First-principles data

DFT-LDA predicts that Cl$_{4}$LiY in C2/m, No. 12 (-1% [010] uniaxial strain) has a theoretical bandgap of 3.6 eV.
r2SCAN+D3(BJ) predicts that ordered Mg$_{0.25}$Cd$_{0.25}$Zn$_{0.5}$S in I$\bar{4}$2m, No. 121 has a theoretical bandgap of 2.6 eV.
Experiment gives InSe (R3m) at ambient pressure a band gap of 1.35 eV (at an unstated temperature, from exciton peaks in transmission). revM06 predicts that gamma-InSe in R3m (at 4 GPa) has a theoretical bandgap of 2.7 eV.
HSE predicts that ordered Zr$_{0.25}$Ti$_{0.75}$AgIn in P$\bar{4}$3m, No. 215 has a theoretical bandgap of 0.2 eV.
vdW-DF predicts that GaInSSe$_{2}$ in Cc, No. 9 (under biaxial strain of -0.5% in the (010) plane) has a theoretical bandgap of 0.8 eV.
HSE predicts that Ta2Nb7 in C2/m (+2% biaxial strain in the (100) plane) has a theoretical bandgap of 0.0 eV.
GW (G₀W₀@r2SCAN) predicts that IrLiS$_{2}$ in P3m1, No. 156 has a theoretical bandgap of 2.1 eV.
Experimentally, unstrained B2V (phase not stated) has a band gap of 0 eV (metallic, no gap). HSE predicts that B$_{2}$V in R$\bar{3}$m, No. 166 (-0.8% [0001] uniaxial strain) has a theoretical bandgap of 0.0 eV.
As measured, NbO4Sb (Pna21) has a band gap of 3.1 eV (powder). r2SCAN+D3(BJ)-ATM gives NbO$_{4}$Sb in P2$_{1}$/c, No. 14 a theoretical bandgap of 2.6 eV.
r²SCAN predicts that ordered Sc$_{0.5}$Ga$_{0.5}$N in C2/m, No. 12 (keeping the ScInN$_{2}$ lattice) has a theoretical bandgap of 1.3 eV.
HSE06+D3(BJ) gives ordered PtTe$_{1.5}$S$_{0.5}$ in P$\bar{3}$m1, No. 164 a theoretical bandgap of 0.0 eV.
GGA-PBEsol gives C$_{4}$HfNbSi$_{2}$ in P3m1, No. 156 (under biaxial strain of -2.25% in the (0001) plane) a theoretical bandgap of 0.0 eV.
r2SCAN+D3(BJ) gives Li$_{5}$O$_{4}$Y in C2/m, No. 12 a theoretical bandgap of 2.3 eV.
GGA-PBEsol gives CaAg3Ge in P4mm a theoretical bandgap of 0.0 eV.
GGA-PBEsol gives Hf2PdIn in P4/mmm a theoretical bandgap of 0.0 eV.
B3LYP predicts that Al$_{2}$BP$_{3}$ in I$\bar{4}$m2, No. 119 has a theoretical bandgap of 2.4 eV.